Calculated properties

With r2SCAN, we obtain for tetragonal Rb2SeCl4IBr (#107) (biaxially strained by +2.4% in the (110) plane, cell otherwise fixed) (remark: without LO-TO splitting) a top zone-centre optical mode of 261 cm-1.

Calculations on tetragonal La6MnZnN2 (#139) (-1.2% (110) biaxial strain) with r2SCAN (remark: doubtful; without LO-TO splitting) yield a top zone-centre optical mode of 370 cm-1.

With PBEsol, we obtain for BaCaSnO4 (Cmcm) (remark: without LO-TO splitting) a top zone-centre optical mode of 757 cm-1.

With PET-OMat-S (machine-learned potential), we obtain for cubic ZrCoNiZn (#216) (+1% [111] uniaxial strain) (remark: without LO-TO splitting) a top zone-centre optical mode of 221 cm-1.

Calculations on rhombohedral SrAu2Zn (#166) with vdW-DF-cx (remark: without LO-TO splitting) yield a top zone-centre optical mode of 176 cm-1.

Calculations on tetragonal InGa2P2As (#119) with PBEsol (remark: without LO-TO splitting) yield a top zone-centre optical mode of 348 cm-1.

Calculations on tetragonal CdSn3S4 (#123) with HSE06 (remark: without LO-TO splitting) yield a top zone-centre optical mode of 245 cm-1.

With PET-OMAD-S (machine-learned potential), we obtain for cubic Zr2RuPd (#225) (remark: without LO-TO splitting) a top zone-centre optical mode of 196 cm-1.

With PBEsol, we obtain for Zn3AgCu2 (P4/mmm) (remark: without LO-TO splitting) a top zone-centre optical mode of 215 cm-1.

With r2SCAN, we obtain for orthorhombic TiCrMo (#74) (remark: without LO-TO splitting) a top zone-centre optical mode of 386 cm-1.

With HSE06, we obtain for monoclinic AgAl5 (#12) (remark: without LO-TO splitting) a top zone-centre optical mode of 306 cm-1.

Calculations on cubic IrPdCuGa (#216) (-1% (001) biaxial strain) with r2SCAN (remark: without LO-TO splitting) yield a top zone-centre optical mode of 217 cm-1.

Calculations on tetragonal FePb2 (#140) with HSE06 (remark: doubtful; without LO-TO splitting) yield a top zone-centre optical mode of 150 cm-1.

With PBEsol, we obtain for tetragonal magnesium germanium diphosphide (MgGeP2) (#115) (-1% [100] uniaxial strain) (remark: without LO-TO splitting) a top zone-centre optical mode of 389 cm-1.

Calculations on hexagonal Na2Ba (#194) with PBEsol (remark: without LO-TO splitting) yield a top zone-centre optical mode of 159 cm-1.

Calculations on rhombohedral PdPt2Sb2 (#166) with HSE06 (remark: without LO-TO splitting) yield a top zone-centre optical mode of 185 cm-1.

In experiments on unstrained La2O3 (P-3m1), the highest zone-centre phonon is 408 cm⁻¹ (single crystal, Raman spectroscopy). With PBEsol, we obtain for hexagonal La2O3 (P-3m1) (+3.6% shear strain between [1-100] and [0001]) (remark: without LO-TO splitting) a top zone-centre optical mode of 441 cm-1.

Calculations on In2N (I41/amd) with PBEsol (remark: without LO-TO splitting) yield a top zone-centre optical mode of 414 cm-1.

With rVV10, we obtain for ZrTiS4Br4 (C2) (remark: without LO-TO splitting) a top zone-centre optical mode of 533 cm-1.

Calculations on monoclinic Pb2CaMoO6 (#12) with N12 (remark: without LO-TO splitting) yield a top zone-centre optical mode of 755 cm-1.

When unstrained Se (trigonal, P3121) is measured, the highest zone-centre phonon is 237 cm⁻¹ (A1 mode, Raman scattering). Calculations on trigonal Se (P3121) (-1% biaxial strain in the (10-10) plane) with rev-vdW-DF2 (remark: without LO-TO splitting) yield a top zone-centre optical mode of 200 cm-1.

Calculations on rhombohedral V2IrC (#160) with HSE06 (remark: without LO-TO splitting) yield a top zone-centre optical mode of 756 cm-1.

With r2SCAN, we obtain for orthorhombic ordered Sn1.5Si1.5Pb (#38) (remark: without LO-TO splitting) a top zone-centre optical mode of 384 cm-1.

With PBEsol, we obtain for rhombohedral VPbO2 (#166) (-2% [11-20] uniaxial strain) (remark: without LO-TO splitting) a top zone-centre optical mode of 485 cm-1.

Experiment gives BaO (Fm-3m) a highest zone-centre phonon of 146 cm⁻¹ (infrared TO mode). With PET-OMAD-S+D3(BJ) (machine-learned potential), we obtain for NiAs-type baria (remark: without LO-TO splitting) a top zone-centre optical mode of 429 cm-1.

Calculations on monoclinic ordered CdSnAs0.5Sb1.5 (#5) (-1.5% [100] uniaxial strain) with SevenNet-l3i5 (machine-learned potential) (remark: without LO-TO splitting) yield a top zone-centre optical mode of 187 cm-1.

With HSE06, we obtain for cubic Zn3Y (#221) (remark: without LO-TO splitting) a top zone-centre optical mode of 184 cm-1.

Calculations on cubic TiPd3Si8 (#221) with HSE06 (remark: without LO-TO splitting) yield a top zone-centre optical mode of 383 cm-1.

With r2SCAN, we obtain for hexagonal Na3Sr3AsSb2 (#189) (under 1.5 GPa pressure) (remark: without LO-TO splitting) a top zone-centre optical mode of 213 cm-1.

With LDA, we obtain for 2H-vanadium(IV) telluride (#194) (remark: without LO-TO splitting) a top zone-centre optical mode of 296 cm-1.

With LDA, we obtain for NaGeO6I (P312) (remark: without LO-TO splitting) a top zone-centre optical mode of 676 cm-1.

With PBEsol, we obtain for orthorhombic ordered Mg0.6Zn0.4O (#71) (under 4 GPa pressure) (remark: without LO-TO splitting) a top zone-centre optical mode of 596 cm-1.